dolomite CaMgC$_{2}$O$_{6}$ | revPBE | electronic part of the relative permittivity (ε$_{el}$): 2.70
NbAlCa$_{2}$O$_{6}$ (space group P2$_{1}$/c) | HSE06+D3 | electronic part of the relative permittivity (ε$_{el}$): 4.00
Sr2AlNbO6 (space group Fm-3m), on the r2SCAN+D4 structure | r2SCAN | electronic part of the relative permittivity (ε$_{el}$): 4.24
chalcopyrite GaAgS$_{2}$ | PBE+D3 | electronic part of the relative permittivity (ε$_{el}$): 7.22; vs experiment: electronic permittivity 5.7 (chalcopyrite)
corundum-type Nb$_{2}$Mg$_{4}$O$_{9}$, after r2SCAN+rVV10 structural relaxation | r2SCAN | electronic part of the relative permittivity (ε$_{el}$): 3.80
cubic SrF$_{2}$ | HSE06 | electronic part of the relative permittivity (ε$_{el}$): 2.09; vs experiment: electronic permittivity 2.07 (on a single crystal)
CsCl-type TlBr, after r2SCAN+rVV10 structural relaxation | r2SCAN+rVV10 with independent particles and HSE06's gap | electronic part of the relative permittivity (ε$_{el}$): 5.77; vs experiment: electronic permittivity 5.4 (table mostly at 300 K)
beta-CdP2 (space group P43212), on the r2SCAN+D4 structure | r2SCAN | electronic part of the relative permittivity (ε$_{el}$): 8.91; vs experiment: CdP2 (tetragonal): electronic permittivity 7.7 (single crystal, along c, 300 K, infrared reflectivity oscillator fit)